How well do first-principles methods describe (C6H16O2N2)(HI2O6)(IO3) (P21)?

Volume. In the lab it is 9.99 Å³/atom (293 K, diffraction). Calculations give 9.55 Å³/atom with r²SCAN+rVV10.